First-principles data

When a (001) slab of Al4Co2GaZr (I4/mmm) (slab: large) is calculated with r2SCAN, the r²SCAN adsorption energy of H is -0.56 eV, the r²SCAN adsorption energy of N is -1.61 eV and the r²SCAN adsorption energy difference ΔE_H* − ΔE_N* is 1.05 eV.
We ran r2SCAN on Sr6Cd2As2S5 (R-3m) and found that its formation energy is -1.90 eV/atom.
When N13Nb14Pt2 (P3m1) is calculated with r2SCAN (remark: the magnetic order is undecided), the net magnetic moment μ is 0.00 μB per atom.
When a (02-21) slab of GeO8Si3 (P3_221) is calculated with r2SCAN, the surface energy γ is 1.60 J m⁻².
When a (110) slab of O4Sn2Ti (P4_2/mbc) is calculated with r2SCAN+rVV10, the ionization potential (IP) is 4.91 eV.
We ran r2SCAN+rVV10 on NiPdP4 (P2/c) and found that its formation energy is -0.44 eV/atom.
We ran r2SCAN+rVV10 on LiMgNaSbSe4Tl (R3m) and found that its density is 5.14 g/cm³, its decomposition energy (negative if stable) is 31 meV atom⁻¹ and its E_coh is 3.22 eV/atom.
We ran r2SCAN+rVV10 on a (11-22) slab of AlB2-type B2Mg (P6/mmm) and found that its work function Φ is 3.88 eV.
We ran r2SCAN on MgPtSn (F-43m) and found that its cell volume per atom is 20.8 Å3/atom.
We ran HSE06 on Ac7Ga3N12ThZn (P-1) and found that its calculated energy band gap is 2.78 eV.
We ran r2SCAN on a (010) slab of Al3Ni (C2/m) (no spin) and found that its work function Φ is 4.54 eV.
When TiZnSb (P4/nmm) is calculated with r2SCAN, the density is 6.82 g/cm³, the decomposition energy (negative if stable) is -27 meV atom⁻¹, the E_coh is 3.31 eV/atom and the electronic density of states at the Fermi level N(E_F) is 0.40 per eV per atom.
When a (010) slab of Mg2STe (Pnma) is calculated with r2SCAN, the surface energy γ is 0.36 J m⁻².
When F2OSn (C2/c) is calculated with HSE06, the calculated min. direct gap is 3.98 eV and the calculated energy gap including spin-orbit interaction is 3.65 eV.
We ran HSE06 on AgCs2Te4V (Fddd) and found that its calculated energy band gap is 1.45 eV.
We ran LDA on BCTi2 (Cmcm) and found that its formation energy is -0.92 eV/atom.
We ran r2SCAN on CoNi3Sb4 (Pmma) and found that its cell volume per atom is 17.0 Å3/atom.
When Heusler MgNi2Sn is calculated with r2SCAN, the cell volume per atom is 14.3 Å3/atom. Experiment gives MgNi2Sn (Fm-3m) a volume of 14.17 Å³/atom (diffraction).
When CH3NH3TlGe2Cl6 (P1) is calculated with r2SCAN+rVV10, the bulk modulus is 12 GPa.
We ran r2SCAN+rVV10 on Mg3WN4 (Pnma) and found that its shear modulus G is 54 GPa and its Young's modulus is 141 GPa.
We ran r2SCAN on Pd16Zn7Zr6 (Fm-3m) and found that its net magnetic moment μ is 0.00 μB per atom.
We ran r2SCAN on La2Pd (Fd-3m) and found that its shear modulus G is 14 GPa and its Young's modulus is 38 GPa.
We ran r2SCAN on a (021) slab of Ge4Hf5 (Pnma) and found that its work function Φ is 4.06 eV.
When C12Sc3V11 (C2/m) is calculated with r2SCAN, the shear modulus G is 167 GPa and the Young's modulus is 405 GPa.
We ran r2SCAN on a (112) slab of Ga2La2Pd3 (Cmcm) and found that its work function Φ is 3.38 eV.
When AgBaFTe (R-3m) is calculated with r2SCAN+rVV10, the formation energy is -2.09 eV/atom.
When Na4LiF5 (I4/m) is calculated with r2SCAN+rVV10, the bulk modulus is 60 GPa.
When PbS2Sr (R-3m) is calculated with r2SCAN+rVV10, the density is 5.54 g/cm³, the decomposition energy (negative if stable) is 25 meV atom⁻¹ and the E_coh is 4.37 eV/atom.
We ran r2SCAN on Au2Ti4N3 (R-3m) and found that its net magnetic moment μ is 0.00 μB per atom.
We ran r2SCAN on LaPd (Cmcm) and found that its bulk modulus is 70 GPa.
We ran r2SCAN+rVV10 on a (111) slab of F24P8PtRu (Amm2) (remark: perhaps lowered by a distortion) and found that its surface energy γ is 0.09 J m⁻².
We ran HSE06 on MoO6W (P2_1/c) and found that its calculated energy band gap is 2.28 eV.